NbMnFe4 (space group P6_3mc) by DFT-PBEsol => density ρ 8.652 g/cm³, average nearest-neighbor distance ⟨d_NN⟩ 2.425 Å, lattice parameter a 4.661 Å, c-axis lattice parameter 7.572 Å, mean Nb-site bond distance (CN = 16) 2.758 Å
CdMnTe2 (space group P-3m1), uniaxial strain ε = -1% along [0001] by DFT (LDA) => lattice parameter a 4.085 Å, c-axis lattice parameter 6.616 Å, density ρ 7.339 g/cm³, average nearest-neighbor distance ⟨d_NN⟩ 2.834 Å, minimum first-shell distance around Te 2.784 Å, maximum first-shell Te–neighbour separation r_max 2.985 Å
PbBi2Se4, sheet, +3% in-plane uniaxial strain perpendicular to the shortest lattice vector, other dimensions fixed by DFT-r2SCAN => conduction-band effective mass 0.13 m_e
MgB2H8, sheet by DFT-PBEsol (remark: without LO-TO splitting) => top zone-centre optical mode 2573 cm^-1
corundum-type indium oxide, uniaxial strain ε = +0.75% along [11-20] by DFT-PBEsol => mean transverse strain ε_trans -0.270 %
ordered Mg0.6Zn0.4O (space group R-3m), +2.25% [1-100]/[11-20] shear strain by vdW-DF2 => energy difference ΔE with respect to the unstrained lattice 1.444 meV per atom, shear stress τ 2.127 GPa
KMgBi (space group P4/nmm) by DFT-r2SCAN => mean atomic volume 34 Å^3/atom
zirconium diselenide (space group P2_1/c) by DFT-PBEsol => VRH shear modulus G 28.12 GPa, Hill Young's modulus E_H 70.93 GPa, Poisson's ratio (Voigt–Reuss–Hill average) 0.261, isotropic aggregate V_P 3.784 km s⁻¹, transverse elastic wave velocity in the polycrystal 2.151 km s⁻¹
W5Mo2 (space group Fmmm), under biaxial strain of +2.25% in the (100) plane by SevenNet-0 (machine-learned potential) => mean atomic volume 16 Å^3/atom
ordered Sn0.5Ge0.5Se (space group R-3m) by DFT-PBEsol => formation enthalpy -0.3 eV per atom
zirconia (space group Pca2_1) by DFT-PBEsol => calculated VBM–CBM gap 3.9 eV; vs experiment: ZrO2 (P21/c): band gap 5.5 eV
rutile TiO2 (space group P42/mnm), +3% biaxial strain in the (100) plane, other dimensions held by rigid-ion Morse (force field) => lowest optical phonon frequency at Γ (imaginary shown as negative) 208.3 cm^-1